First-principles data

We ran SCAN on In1 Sb1 Se1 Te2 [P2_1/m, No. 11] (remark: doubtful: it includes the strain energy of another functional's geometry) and found that its heat of formation is -0.27 eV per atom.
We ran r2SCAN meta-GGA on Hf1 Nb1 Si4 Ta2 [Pmm2, No. 25] and found that its DOS within ~0.2 eV of E_F is 0.426 states/eV per atom.
We ran r2SCAN meta-GGA on a free-standing 2D crystal of In6 S1 Se5 (uniaxial strain of +2% parallel to the shortest primitive vector, no Poisson relaxation) and found that its strain-induced change in total energy is 2.471 meV per atom and its uniaxial stress (tension positive) is 1.115 N/m.
We ran DFT (PBE) on a sheet of AsSbSeTe2 and found that its mean nearest-neighbour (NN) spacing is 2.902 Å, its geometric thickness (center to center of the outermost atoms) is 6.869 Å, its lattice parameter along the a axis is 4.099 Å and its mean bond length between the As site and its 6 nearest neighbours is 2.863 Å.
We ran DFT (PBEsol) on Hf1 N2 Nb1 [P-6m2, No. 187] (at 5 GPa) and found that its DOS within ~0.2 eV of E_F is 0.329 states/eV per atom and its mean carrier speed at the Fermi energy is 4.805 10⁵ m/s.
We ran DFT (PBEsol) on O10 Ta3 V1 [P4mm, No. 99] and found that its calculated band gap E_g is 0.19 eV.
When Ba1 O6 Pb1 Ti2 [Pmm2, No. 25] (+4.5% [001]/[010] shear strain) is calculated with PW91 (remark: doubtful), the electron effective mass m* is 0.73 m_0.
We ran DFT (PBEsol) on lithium iron arsenide (LiFeAs) [P4/nmm, No. 129] (spin-unpolarized) (remark: doubtful: it includes the strain energy of another functional's geometry) and found that its total energy with respect to the ferromagnetically initialised solution is 1.62 meV per Fe atom.
We ran r2SCAN meta-GGA on Al2NP [R3m] (+1.6% uniaxial strain along [1-100], other dimensions held) (remark: without LO-TO splitting) and found that its highest Γ-point phonon frequency is 652 1/cm.
When Se3 Te1 Zn4 [P-43m, No. 215] is calculated with Stillinger-Weber (force field), the incompressibility is 72 GPa.
We ran MACE-MPA-0+D3(BJ) (machine-learned potential) on Ba2 S1 Se1 [P4/mmm, No. 123] (biaxially strained by +1.2% in the (001) plane) (remark: without LO-TO splitting) and found that its highest Γ-point phonon frequency is 154 1/cm.
When trirutile cobalt tantalate (magnetic ordering: ferromagnetic) is calculated with DFT-LDA, the largest on-site spin moment is 2.468 μ_B.
When TaTi2Si6 [C222] is calculated with DFT (PBEsol), the DOS within ~0.2 eV of E_F is 0.299 states/eV per atom.
When O6 Pb1 Sn1 Ti2 [P4/mmm, No. 123] is calculated with MACE-MPA-0 (machine-learned potential), the heat of formation is -2.39 eV per atom.
We ran DFT (PBEsol) on rocksalt gallium nitride [Fm-3m, No. 225] and found that its heat of formation is -0.19 eV per atom. As measured, GaN (P63mc) has a formation enthalpy of -100 kJ/mol.
When carbon (C) [Fd-3m, No. 227] (ε_[110] = -1.5%, uniaxial) is calculated with Tersoff (force field), the volume is 5.6 Å³ per atom. In the lab, unstrained C (Fd-3m) shows a volume of 5.67 Å³/atom (323 K, diffraction).
We ran BLYP on IrPtNi2Si4 [Pm] and found that its DOS within ~0.2 eV of E_F is 0.314 states/eV per atom.
We ran DFT (PBEsol) on Li2MnCl4 [Cmmm] and found that its net magnetization is 0.71 μB/atom.
We ran HSE06 hybrid DFT on a free-standing 2D crystal of S1 Se3 W2 (+0.5% equibiaxial in-plane strain) (remark: doubtful) and found that its CBM depth below vacuum is 3.58 eV.
We ran DFT (PBEsol) on tetragonal TaRu and found that its lattice parameter along the a axis is 3.020 Å, its unit-cell parameter c is 3.390 Å, its ρ is 15.15 g/cm^3, its mean nearest-neighbour (NN) spacing is 2.726 Å, its minimum first-shell distance around Ru is 2.726 Å and its largest Ru–ligand distance in the first coordination shell is 3.390 Å. Experiment gives it a = 3.155, c = 3.206 Å (diffraction) and a density of 14.83 g/cm³ (L1_0).
When O4 Ru1 Ti1 [P2_1/c, No. 14] is calculated with HSE06 hybrid DFT, the net magnetization is 0.33 μB/atom.
We ran DFT-LDA on In3GaTeSe3 [Pm] (remark: doubtful: the gap is so narrow that the bands may be crossed or inverted) and found that its calculated band gap E_g is 0.14 eV.
When LiNbO3-type lithium tantalate is calculated with PBE0@PBE, the calculated minimum direct energy gap is 6.352 eV. As measured, it has a smallest direct gap of 4.9 eV (298 K).
When F2 S1 Ti1 [P4/mmm, No. 123] (lattice parameters set to HfSF2 values) is calculated with PET-OMAD-S (machine-learned potential), the incompressibility is 45 GPa.
When Ca2FeH6 [Fm-3m] is calculated with DFT (PBE), the lowest zone-center optical phonon frequency (negative if imaginary) is 205.6 1/cm.
When V2 W1 [Fd-3m, No. 227] is calculated with r2SCAN meta-GGA, the incompressibility is 248 GPa.
We ran DFT-LDA on InHgO [P4/mmm] and found that its heat of formation is -0.35 eV per atom.
We ran PBE0@PBE on zinc silicon nitride (ZnSiN2) [P3m1, No. 156] (biaxially strained by +2.25% in the (0001) plane) and found that its calculated minimum direct energy gap is 2.550 eV.
When Ge2 Se3 Sn1 [P-3m1, No. 164] is calculated with DFT (PBEsol), the volume is 23.8 Å³ per atom.
We ran DFT (PBEsol) on C2 Si1 Zr1 [R3m, No. 160] and found that its harmonic average of the effective mass of holes over crystal directions is 0.756 m_0.
When Al4 Ta1 Ti1 [Amm2, No. 38] is calculated with PET-OMAD-S (machine-learned potential), the heat of formation is -0.31 eV per atom.
When Ag6 Se5 Te1 [P3m1, No. 156] (biaxially strained by -4.5% in the (0001) plane) is calculated with DFT (PBE), the lattice strain Δd/d_0 of the (0001) planes is 3.568 %.